{"formula": "tetragonal Pb3Ti2SnO9", "sg": "P4/mmm, no. 123", "case": "P = 3 GPa", "xc": "MACE-MPA-0 (machine-learned potential)", "volume per atom [Å^3/atom]": 12.8}
{"formula": "orthorhombic ordered Ta0.25Nb0.75Sb", "sg": "Pmm2, no. 25", "xc": "PBE", "volume per atom [Å^3/atom]": 21.4}
{"formula": "rhombohedral Zn2ZrSiO6", "sg": "R3, no. 146", "xc": "MACE-MPA-0 (machine-learned potential)", "volume per atom [Å^3/atom]": 10.5}
{"formula": "trigonal Ga2CO", "sg": "P3m1, no. 156", "xc": "SevenNet-l3i5 (machine-learned potential)", "volume per atom [Å^3/atom]": 12.8}
{"formula": "trigonal Ca2PF", "sg": "P-3m1, no. 164", "xc": "PBEsol", "volume per atom [Å^3/atom]": 21.8}
{"formula": "tetragonal MgSn3O4", "sg": "P4mm, no. 99", "xc": "rVV10", "volume per atom [Å^3/atom]": 18.3}
{"formula": "tetragonal ZrGeTe", "sg": "P4/nmm, no. 129", "xc": "LDA", "volume per atom [Å^3/atom]": 21.0, "experiment": "volume 21.42 Å³/atom (diffraction)"}
{"formula": "hexagonal ordered W0.5Mo0.5Se2", "sg": "P-6m2, no. 187", "case": "P = 4.5 GPa", "xc": "optB88-vdW", "volume per atom [Å^3/atom]": 19.5}
{"formula": "trigonal ordered W0.5Mo0.5SeTe", "sg": "P3m1, no. 156", "case": "biaxial ε_∥ = -1.5%, (0001) plane", "xc": "rev-vdW-DF2", "volume per atom [Å^3/atom]": 22.4}
{"formula": "LaSc2RuO6", "sg": "R3", "xc": "PBEsol", "volume per atom [Å^3/atom]": 12.4}
{"formula": "orthorhombic ordered WS0.5Se1.5", "sg": "Pmn21, no. 31", "case": "biaxial ε_∥ = -2.25%, (001) plane", "xc": "MACE-MPA-0+D3(BJ) (machine-learned potential)", "volume per atom [Å^3/atom]": 19.4}
{"formula": "CdPb6Se2Te5", "sg": "R3m", "xc": "LDA", "volume per atom [Å^3/atom]": 38.6}